DFT results

Q: What does r²SCAN+D3(BJ) give for HfZrVS6 (hafnium zirconium vanadium sulfide) in Cm (magnetic moments reversed on every other (110) plane)?
A: The largest local spin magnetic moment μ_spin is 0.999 μ_B and the relative energy vs. FM start is 23.07 meV per V atom.

Q: What does rVV10 give for UNI in P4/nmm?
A: The largest local spin magnetic moment μ_spin is 1.594 μ_B.

Experimentally, unstrained Ni2GeO4 (cubic, Fd-3m) has an ordered moment of 2.2 μB (for Ni, 4.2 K).
Q: What does vdW-DF2 give for Ni2GeO4 in Fd-3m (+3% uniaxial strain along [110])?
A: The largest local spin magnetic moment μ_spin is 1.573 μ_B, the energy relative to the unstrained structure is 5.416 meV per atom and the uniaxial stress (tension positive) is 5.442 GPa.

Q: What does PBEsol+U give for TiVO4 in Pmc21 (+1.5% biaxial strain in the (001) plane)?
A: The largest local spin magnetic moment μ_spin is 1.079 μ_B.

Task: estimate the HSEsol result for TiFePb2O6 (titanium iron lead oxide) in Fm-3m.
Answer: largest local spin magnetic moment μ_spin 1.725 μ_B

Q: What does GGA-PBEsol give for HfCrRuAl intermetallic in F-43m (ε_biax = +2.4% in the (111) plane, all other strains zero)?
A: The largest local spin magnetic moment μ_spin is 2.820 μ_B, the energy relative to the unstrained structure is 21.65 meV per atom and the average in-plane normal stress (+ tensile, − compressive) is 9.210 GPa.

As measured, BaFeO2.5 (monoclinic vacancy-ordered perovskite, P21/c) has an ordered moment of 3.8 μB (for Fe, 300 K, neutron powder diffraction).
Q: What does r²SCAN give for Ba2Fe2O5 (barium iron oxide) in P4/mmm (↑↓↑↓ spin order)?
A: The largest local spin magnetic moment μ_spin is 3.620 μ_B.

Q: What does HSE give for RbCrSnSe4 in P1?
A: The largest local spin magnetic moment μ_spin is 3.162 μ_B.

Q: What does revTPSS give for SrCu3Ge4O12 in Im-3?
A: The largest local spin magnetic moment μ_spin is 0.630 μ_B.

Q: What does r²SCAN+rVV10 give for ZnMn2TiO6 (zinc manganese titanium oxide) in R3 (ε_biax = +1.5% in the (0001) plane, all other strains zero)?
A: The largest local spin magnetic moment μ_spin is 4.181 μ_B, the energy relative to the unstrained structure is 6.703 meV per atom and the average in-plane normal stress (+ tensile, − compressive) is 6.905 GPa.

Task: estimate the HSE result for Am2O2BrCl in P4mm ((100)-plane biaxial strain: +3%).
Answer: largest local spin magnetic moment μ_spin 5.977 μ_B

Task: estimate the vdW-DF-C09 result for RuAg2Cu3 intermetallic in P3m1 (remark: doubtful).
Answer: largest local spin magnetic moment μ_spin 0.364 μ_B

Task: estimate the r²SCAN result for Li2MnCl4 (lithium manganese chloride) in I-42m ((001)-plane biaxial strain: +0.8%).
Answer: largest local spin magnetic moment μ_spin 4.278 μ_B

Task: estimate the MS2 result for MnNiTe2O8 in P-3m1.
Answer: largest local spin magnetic moment μ_spin 2.664 μ_B

Task: estimate the r²SCAN result for CsCr5S8 (cesium chromium sulfide) in C2/m (pressure: 0.5 GPa).
Answer: largest local spin magnetic moment μ_spin 3.086 μ_B

Task: estimate the GGA-PBEsol result for UPt in Cmcm (+3.6% biaxial strain in the (001) plane, other dimensions held) (remark: doubtful: a label or description may not fit the structure that was computed).
Answer: largest local spin magnetic moment μ_spin 1.061 μ_B